DFT results

Experimentally, Pt2Al3 (P-3m1) has a = 4.207, c = 5.173 Å (Ni2Al3 type, powder XRD with LaB6 standard). Experimentally, Pt2Al3 (phase not stated) has a density of 9.862 g/cm³ (phase stable below 1794 K, X-ray). At the r²SCAN level, Pt₂Al₃ intermetallic in P3̄m1 shows a lattice constant a of 4.207 Å, a lattice constant c of 5.194 Å, a density of 9.828 g/cm³, a mean distance to the nearest neighbour of 2.513 Å, a shortest distance from Al to its first shell of neighbours of 2.496 Å and a longest distance from Al to its first shell of neighbours of 3.042 Å.
According to PBE+U, Gd₂ZnBi₂ intermetallic in Ibam has a lattice constant a of 6.870 Å, a lattice constant b of 13.07 Å and a lattice constant c of 6.485 Å.
At the r²SCAN level, Pb₄Sn₃S₇ (lead tin sulfide) in Imm2 shows a lattice constant a of 4.174 Å, a lattice constant b of 5.910 Å, a lattice constant c of 29.26 Å, a density of 6.485 g/cm³ and a mean distance to the nearest neighbour of 2.925 Å.
Measurements on AgInTe2 (chalcopyrite, I-42d) find a density of 6.12 g/cm³ (X-ray). According to GGA-PBEsol, silver indium telluride in P3m1 has a lattice constant a of 4.559 Å, a lattice constant c of 7.383 Å, a density of 5.973 g/cm³, a mean distance to the nearest neighbour of 2.739 Å, a shortest distance from Te to its first shell of neighbours of 2.695 Å and a longest distance from Te to its first shell of neighbours of 2.908 Å.
At the r²SCAN level, YPd4Cu2Si in R-3m (-1.5% biaxial strain in the (0001) plane) shows a lattice constant a of 4.312 Å, a lattice constant c of 22.47 Å, a density of 9.223 g/cm³, a mean distance to the nearest neighbour of 2.513 Å, a shortest distance from Si to its first shell of neighbours of 2.337 Å and a longest distance from Si to its first shell of neighbours of 2.597 Å.
At the r²SCAN level, Ti₃SiB in Cmcm (at 6 GPa) shows a lattice constant a of 3.332 Å, a lattice constant b of 9.823 Å, a lattice constant c of 8.339 Å, a density of 4.441 g/cm³, a mean distance to the nearest neighbour of 2.253 Å and a shortest distance from B to its first shell of neighbours of 2.154 Å.
At the r²SCAN level, Ru₃Co₂Al₅ intermetallic in R3̄m (at 12 GPa) shows a lattice constant a of 4.067 Å, a lattice constant c of 24.94 Å, a density of 7.752 g/cm³, a mean distance to the nearest neighbour of 2.469 Å, a shortest distance from Co to its first shell of neighbours of 2.464 Å and a longest distance from Co to its first shell of neighbours of 2.517 Å.
According to r²SCAN, Ca4Ag3Ge in R-3m (at 3 GPa) has a lattice constant a of 5.058 Å, a lattice constant c of 25.10 Å, a density of 4.985 g/cm³, a mean distance to the nearest neighbour of 3.071 Å, a shortest distance from Ca to its first shell of neighbours of 3.051 Å and a longest distance from Ca to its first shell of neighbours of 3.588 Å.
At the r²SCAN level, VTi₂Si₃C₆ in P3m1 (-2% [112̄0] uniaxial strain) shows a lattice constant a of 3.162 Å, a lattice constant c of 15.91 Å, a density of 3.698 g/cm³, a mean distance to the nearest neighbour of 1.913 Å, a shortest distance from Si to its first shell of neighbours of 1.884 Å and a longest distance from Si to its first shell of neighbours of 1.922 Å.
Experimentally, C2H3N (P21/c) has a = 4.102, b = 8.244, c = 7.97 Å (single crystal, 201 K, single-crystal X-ray diffraction, on the paper's own axes). At the r2SCAN+D3(BJ) level, MeCN in P2₁/c shows a lattice constant a of 3.871 Å, a lattice constant b of 7.958 Å, a lattice constant c of 7.643 Å, a density of 1.170 g/cm³, a mean distance to the nearest neighbour of 1.112 Å and a β of the conventional cell of 98.15 °.
At the r²SCAN level, ZrV₂Te₄ (zirconium vanadium telluride) in Cm shows a lattice constant a of 14.59 Å, a lattice constant b of 4.046 Å, a lattice constant c of 7.020 Å, a density of 6.358 g/cm³, a mean distance to the nearest neighbour of 2.811 Å and a β of the conventional cell of 117.5 °.
At the r²SCAN level, TiVGe in I4/mmm shows a lattice constant a of 3.594 Å, a lattice constant c of 13.94 Å, a density of 6.326 g/cm³, a mean distance to the nearest neighbour of 2.583 Å, a shortest distance from Ge to its first shell of neighbours of 2.603 Å and a longest distance from Ge to its first shell of neighbours of 2.634 Å.
At the r²SCAN level, TaVNi₆ intermetallic in Pmm2 ((010)-plane biaxial strain: +3.6%) shows a lattice constant a of 4.289 Å, a lattice constant b of 4.898 Å, a lattice constant c of 4.586 Å, a density of 10.07 g/cm³, a mean distance to the nearest neighbour of 2.425 Å and a shortest distance from Ni to its first shell of neighbours of 2.397 Å.
At the r²SCAN level, BaBiF₆ (barium bismuth fluoride) in R3̄m (at 8 GPa) shows a lattice constant a of 7.352 Å, a lattice constant c of 7.484 Å, a density of 6.546 g/cm³ and a mean distance to the nearest neighbour of 2.184 Å.
According to r²SCAN, TaW₄Cr₄ intermetallic in I4/mmm (at 3 GPa) has a lattice constant a of 9.119 Å, a lattice constant c of 3.044 Å, a density of 14.75 g/cm³, a mean distance to the nearest neighbour of 2.590 Å, a shortest distance from Cr to its first shell of neighbours of 2.559 Å and a longest distance from Cr to its first shell of neighbours of 3.105 Å.
According to r²SCAN, Ti₄SnSb (titanium tin antimonide) in P6̄m2 has a lattice constant a of 4.746 Å, a lattice constant c of 5.583 Å, a density of 6.585 g/cm³ and a mean distance to the nearest neighbour of 2.754 Å.
At the r²SCAN level, Ta2Re4W in C2/m shows a lattice constant a of 9.515 Å, a lattice constant b of 4.434 Å, a lattice constant c of 5.249 Å, a density of 19.46 g/cm³, a mean distance to the nearest neighbour of 2.710 Å and a β of the conventional cell of 96.01 °.
According to r²SCAN, YSc₂S₃ (yttrium scandium sulfide) in P3̄m1 (-1% [112̄0] uniaxial strain) has a lattice constant a of 3.759 Å, a lattice constant c of 9.268 Å, a density of 4.051 g/cm³, a mean distance to the nearest neighbour of 2.635 Å, a shortest distance from S to its first shell of neighbours of 2.612 Å and a longest distance from S to its first shell of neighbours of 2.741 Å.
As measured, SrCuO2 (Cmcm) has a = 3.57, b = 16.32, c = 3.91 Å (300 K, on the paper's own axes). As measured, unstrained SrCuO2 (Cmcm) has a density of 5.32 g/cm³ (single crystal, X-ray density). According to r²SCAN, SrCuO2 in Cmcm (-3.6% uniaxial strain along [001]) has a lattice constant a of 3.619 Å, a lattice constant b of 16.43 Å, a lattice constant c of 3.788 Å, a density of 5.401 g/cm³, a mean distance to the nearest neighbour of 2.057 Å and a shortest distance from Cu to its first shell of neighbours of 1.898 Å.
At the GGA-PBEsol level, Mn₃Ni₅ intermetallic in Cmmm (+1% [010] uniaxial strain) shows a lattice constant a of 6.610 Å, a lattice constant b of 7.393 Å, a lattice constant c of 3.707 Å, a density of 8.402 g/cm³, a mean distance to the nearest neighbour of 2.443 Å and a shortest distance from Ni to its first shell of neighbours of 2.408 Å.
According to r²SCAN, NiAgCu6 in P2/m has a lattice constant a of 4.422 Å, a lattice constant b of 2.612 Å, a lattice constant c of 8.522 Å, a density of 9.419 g/cm³, a mean distance to the nearest neighbour of 2.503 Å and a β of the conventional cell of 101.1 °.
When La2CuO4 (Cmce) is measured, a = 5.352, b = 13.157, c = 5.4 Å (diffraction, on the paper's own axes) and the density is 7.03 g/cm³ (single crystal, annealed in N2). At the r²SCAN level, LTO lanthanum cuprate shows a lattice constant a of 5.312 Å, a lattice constant b of 13.12 Å, a lattice constant c of 5.472 Å, a density of 7.059 g/cm³, a mean distance to the nearest neighbour of 2.149 Å and a shortest distance from La to its first shell of neighbours of 2.328 Å.
At the r²SCAN level, Zr3Pd5 in P4/mmm shows a lattice constant a of 3.464 Å, a lattice constant c of 11.73 Å, a density of 9.509 g/cm³, a mean distance to the nearest neighbour of 2.799 Å, a shortest distance from Pd to its first shell of neighbours of 2.759 Å and a longest distance from Pd to its first shell of neighbours of 2.954 Å.
According to GGA-PBEsol, Bi8O8Te3S in P4/mmm has a lattice constant a of 5.566 Å, a lattice constant c of 12.47 Å, a density of 9.523 g/cm³ and a mean distance to the nearest neighbour of 2.531 Å.